First-principles data

intermetallic LiRhAl2 (space group Fm-3m, #225) by LDA → atomic volume 13.1 A^3/atom; vs experimental value: volume 13.35 Å³/atom (diffraction)
TiPtS2Se2 (space group P-3m1, #164) by rVV10 → atomic volume 21.2 A^3/atom
wurtzite InSb (space group P63mc), -3% biaxial strain in the (0001) plane by HSE06 → atomic volume 33.5 A^3/atom; vs experimental value: unstrained InSb (F-43m): volume 34.12 Å³/atom (diffraction)
Zr2CSb (space group R-3m, #166) by r2SCAN → atomic volume 18.3 A^3/atom